We ran optB88-vdW on ZrTlAg3S4 (space group #215) (-1% biaxial strain in the (001) plane) and found that its calculated smallest direct gap is 2.470 eV.
When SnGeO3 (space group P21/m) is calculated with HSE06+D3, the calculated smallest direct gap is 2.851 eV.
When C10H6Cl2N2S2 (space group P-1) (at 4 GPa) is calculated with LDA, the calculated smallest direct gap is 2.248 eV.
When HgSnS2 (space group #156) is calculated with HSE06, the calculated smallest direct gap is 1.275 eV.
When reidite (ZrSiO4) (space group I41/a) (at 8 GPa) is calculated with DD-r²SCANH, the calculated smallest direct gap is 7.121 eV and the median energy of the optical transitions is 12.67 eV.
We ran HSE06 on CdPb2SSe2 (space group #107) (+1.6% biaxial strain in the (001) plane, other dimensions held) and found that its calculated smallest direct gap is 1.478 eV.
When C18H12N6NiS4 (space group #2) is calculated with r²SCAN+rVV10, the calculated smallest direct gap is 1.194 eV.
We ran DD-r²SCANH on tetragonal SiS2 (+2.4% shear strain between [110] and [001]) and found that its calculated smallest direct gap is 5.066 eV.
When Pb5Mg2S5Se2 (space group #8) (-3% uniaxial strain along [010]) is calculated with HSE06, the calculated smallest direct gap is 1.273 eV.
We ran HSE06 on Hg5MgS6 (space group #21) and found that its calculated smallest direct gap is 1.042 eV and its hole mass (harmonic mean over directions) is 0.255 m_e.
We ran B1WC on SnSeO (space group #144) (+0.5% biaxial strain in the (0001) plane) and found that its calculated smallest direct gap is 2.291 eV.
When Bi2RaO6 (space group #162) is calculated with r²SCANh, the calculated smallest direct gap is 2.606 eV.
We ran HSE06+D3 on La2SnCl2 (space group R-3m) and found that its calculated smallest direct gap is 0.835 eV.
We ran Hartree-Fock on Sc2O3 (space group #60) and found that its calculated smallest direct gap is 14.84 eV. In the lab, Sc2O3 (Ia-3) shows a band gap of 6.3 eV.
When C8H20AuF6N4P (space group #12) (at 3 GPa) is calculated with TPSSh (remark: doubtful: the k-points may have missed a band edge, or a crossing of bands), the calculated smallest direct gap is 4.505 eV.
When Ag2SbInTe4 (space group #5) (on the lattice of Ag2SbGaTe4) is calculated with r²SCAN0, the calculated smallest direct gap is 2.055 eV.
We ran r²SCAN0 on chalcopyrite GaAgTe2 (+1% biaxial strain in the (001) plane) and found that its calculated smallest direct gap is 1.990 eV. Experimentally, unstrained GaAgTe2 (I-42d) has a band gap of 1.15 eV.
We ran HSE06 on HgZnCd4Se5Te (space group #8) (+3% uniaxial strain along [001], other dimensions held) and found that its calculated smallest direct gap is 0.830 eV, its energy relative to the unstrained cell is 5.162 meV/atom and its uniaxial stress, positive in tension is 2.072 GPa.
When HfBa2GeO6 (space group #123) (-2% uniaxial strain along [100]) is calculated with PBEsol, the calculated smallest direct gap is 1.974 eV.
We ran r2SCAN on Ca4Sb2S (space group #122) (+0.5% biaxial strain in the (001) plane) and found that its calculated smallest direct gap is 1.526 eV.
We ran HSE06 on SnZnCu2S2Se2 (space group #42) and found that its calculated smallest direct gap is 0.908 eV.
We ran PBE0 on CsBiCl6 (space group R-3m) (on the lattice of CsSbCl6) and found that its calculated smallest direct gap is 2.660 eV.
When Li2SrO2 (space group #141) is calculated with GW (G0W0@r²SCAN), the calculated smallest direct gap is 5.185 eV.
When Li2Na2Rb2SbP (space group #6) is calculated with rev-vdW-DF2+U, the calculated smallest direct gap is 0.800 eV.
When C3H7PO2 (space group P-1) is calculated with rVV10, the calculated smallest direct gap is 4.032 eV.
When a free-standing 2D crystal of Ge2SeTe is calculated with evGW0@PBEsol, the calculated smallest direct gap is 1.035 eV.
We ran vdW-DF-cx on NiPt2Zr3Si3 (space group #44) (on the lattice of Ti3Pt2NiSi3) and found that its calculated smallest direct gap is 1.065 eV.
When wurtzite InN (space group P63mc) (+1.5% biaxial strain in the (0001) plane) is calculated with PBE0 (remark: doubtful: the step to a band edge, which was taken from another method's bands, may not hold here), the calculated smallest direct gap is 1.135 eV. Experimentally, unstrained InN (wurtzite, P63mc) has a band gap of 0.7 eV (298 K, approximate).
We ran r2SCAN on ZnCdMg2S4 (space group #156) and found that its calculated smallest direct gap is 2.454 eV.
When Al3P2As (space group #156) is calculated with B3PW91, the calculated smallest direct gap is 3.667 eV.
When Ba4AsCl5 (space group Immm) (on the lattice of Ba4AsBr5) is calculated with LDA, the calculated smallest direct gap is 1.498 eV.
We ran HSE06+D3 on Kr (space group #225) (at 6 GPa) and found that its calculated smallest direct gap is 9.173 eV and its median energy of the optical transitions is 14.27 eV. In experiments on Kr (solid, Fm-3m) at ambient pressure, the band gap is 11.6 eV (single crystal).